Calculated properties

Hf<sub>2</sub>W<sub>2</sub>C<sub>3</sub> (hafnium tungsten carbide) (C2/m) by MACE-MPA-0 (machine-learned potential) => Hill shear modulus 107.8 GPa, Young's modulus E in the Hill approximation 278.6 GPa, Hill-averaged Poisson ratio 0.292, isotropic aggregate V<sub>P</sub> 5.115 km/s, S-wave velocity of the polycrystalline material 2.770 km/s, Debye temperature derived from elastic moduli 392.9 K
Co<sub>2</sub>PdSe<sub>4</sub> (cobalt palladium selenide) (P1), ordered P1 structure by MACE-MPA-0 (machine-learned potential) => Hill shear modulus 26.30 GPa, Young's modulus E in the Hill approximation 70.65 GPa, ω<sub>max</sub>(Γ) of the simulation cell 202.3 cm⁻¹, energy relative to the C2/m ordering 23.88 meV per atom, Hill-averaged Poisson ratio 0.343, isotropic aggregate V<sub>P</sub> 3.914 km/s
ordered Al<sub>0.25</sub>Ga<sub>0.75</sub>Sb<sub>0.5</sub>As<sub>0.5</sub> (R3m) by MACE-MPA-0 (machine-learned potential) => Hill shear modulus 27.10 GPa, Young's modulus E in the Hill approximation 69.45 GPa, elastic tensor component C<sub>11</sub> 95.92 GPa, elastic tensor component C<sub>12</sub> 34.84 GPa, elastic tensor component C<sub>13</sub> 27.28 GPa, elastic tensor component C<sub>33</sub> 105.8 GPa
ScSb2O4Cl (#123), cell parameters taken from LuSb2O4Cl by DFT-PBEsol => Hill shear modulus 43.48 GPa, Young's modulus E in the Hill approximation 109.0 GPa, elastic tensor component C<sub>11</sub> 180.8 GPa, elastic tensor component C<sub>12</sub> 101.5 GPa, elastic tensor component C<sub>13</sub> 24.01 GPa
Hf6SnSi (Pm-3) by PET-OMAD-S (machine-learned potential) => Hill shear modulus 47.33 GPa, Young's modulus E in the Hill approximation 124.7 GPa, elastic tensor component C<sub>11</sub> 222.0 GPa, elastic tensor component C<sub>12</sub> 59.36 GPa, elastic tensor component C<sub>44</sub> 32.41 GPa, Hill-averaged Poisson ratio 0.317
HfVSb (hafnium vanadium antimonide) (I4/mmm) by PET-MAD-S 1.6 (machine-learned potential) => Hill shear modulus 36.63 GPa, Young's modulus E in the Hill approximation 99.30 GPa, elastic tensor component C<sub>11</sub> 126.7 GPa, elastic tensor component C<sub>12</sub> 89.27 GPa, elastic tensor component C<sub>13</sub> 104.8 GPa, elastic tensor component C<sub>33</sub> 240.2 GPa
ordered Ca<sub>2</sub>PBr<sub>0.5</sub>I<sub>0.5</sub> (R-3m) by PET-MAD-S 1.6 (machine-learned potential) => Hill shear modulus 22.18 GPa, Young's modulus E in the Hill approximation 55.27 GPa, elastic tensor component C<sub>11</sub> 70.28 GPa, elastic tensor component C<sub>12</sub> 21.80 GPa, elastic tensor component C<sub>13</sub> 21.45 GPa, elastic tensor component C<sub>33</sub> 58.07 GPa
OsAl<sub>2</sub>B<sub>2</sub> (osmium aluminum boride) (P4/mbm), fixed FeAl<sub>2</sub>B<sub>2</sub> cell by SevenNet-0 (machine-learned potential) => Hill shear modulus 102.8 GPa, Young's modulus E in the Hill approximation 277.4 GPa, elastic tensor component C<sub>11</sub> 549.1 GPa, elastic tensor component C<sub>12</sub> 288.1 GPa, elastic tensor component C<sub>13</sub> 230.2 GPa, elastic tensor component C<sub>33</sub> 316.7 GPa
intermetallic Au<sub>2</sub>CuGa (P4/mmm) by PET-OMat-S (machine-learned potential) => Hill shear modulus 18.13 GPa, Young's modulus E in the Hill approximation 51.62 GPa, elastic tensor component C<sub>11</sub> 154.1 GPa, elastic tensor component C<sub>12</sub> 78.90 GPa, elastic tensor component C<sub>13</sub> 108.6 GPa, elastic tensor component C<sub>33</sub> 115.0 GPa
intermetallic Sr<sub>3</sub>Cd<sub>2</sub>Sn<sub>2</sub> (Immm) by PET-MAD-S 1.6 (machine-learned potential) => Hill shear modulus 20.69 GPa, Young's modulus E in the Hill approximation 51.35 GPa, Hill-averaged Poisson ratio 0.241, isotropic aggregate V<sub>P</sub> 3.417 km/s, S-wave velocity of the polycrystalline material 1.997 km/s, Debye temperature derived from elastic moduli 205.2 K
Cd3HgS2Te2 (R3m) by DFT-PBEsol => Hill shear modulus 14.45 GPa, Young's modulus E in the Hill approximation 39.42 GPa, elastic tensor component C<sub>11</sub> 71.97 GPa, elastic tensor component C<sub>12</sub> 37.48 GPa, elastic tensor component C<sub>13</sub> 34.15 GPa, elastic tensor component C<sub>33</sub> 79.56 GPa
Zn<sub>2</sub>GeVAs<sub>4</sub> (I-42m) by MACE-MPA-0 (machine-learned potential) (remark: not the ground state) => Hill shear modulus 19.27 GPa, Young's modulus E in the Hill approximation 52.11 GPa, elastic tensor component C<sub>11</sub> 81.03 GPa, elastic tensor component C<sub>12</sub> 56.13 GPa, elastic tensor component C<sub>13</sub> 47.18 GPa, elastic tensor component C<sub>33</sub> 70.25 GPa
intermetallic CuPt<sub>4</sub>Ni<sub>3</sub> (I4/mmm) by MACE-MPA-0 (machine-learned potential) => Hill shear modulus 78.34 GPa, Young's modulus E in the Hill approximation 208.8 GPa, elastic tensor component C<sub>11</sub> 291.7 GPa, elastic tensor component C<sub>12</sub> 169.2 GPa, elastic tensor component C<sub>13</sub> 176.2 GPa, elastic tensor component C<sub>33</sub> 248.2 GPa
ordered AlI<sub>0.5</sub>Br<sub>0.5</sub> (C2/m) by PET-OMAD-S+D3(BJ) (machine-learned potential) => Hill shear modulus 8.52 GPa, Young's modulus E in the Hill approximation 21.99 GPa, Hill-averaged Poisson ratio 0.290
CaCu<sub>4</sub>Sb<sub>2</sub> (calcium copper antimonide) (P4<sub>2</sub>/mnm) by PET-MAD-S 1.6 (machine-learned potential) => Hill shear modulus 22.27 GPa, Young's modulus E in the Hill approximation 61.07 GPa, elastic tensor component C<sub>11</sub> 88.23 GPa, elastic tensor component C<sub>12</sub> 68.32 GPa, elastic tensor component C<sub>13</sub> 68.92 GPa, elastic tensor component C<sub>33</sub> 137.7 GPa
MnBa<sub>2</sub>TeO<sub>6</sub> (Fm-3m) by DFT-PBEsol => Hill shear modulus 38.15 GPa, Young's modulus E in the Hill approximation 104.5 GPa, elastic tensor component C<sub>11</sub> 147.7 GPa, elastic tensor component C<sub>12</sub> 125.9 GPa, elastic tensor component C<sub>44</sub> 82.02 GPa, largest single-site spin moment (m<sub>max</sub>) 4.276 μB [observed: ordered moment 4.34 μB (for Mn, 2.1 K, neutron powder diffraction)]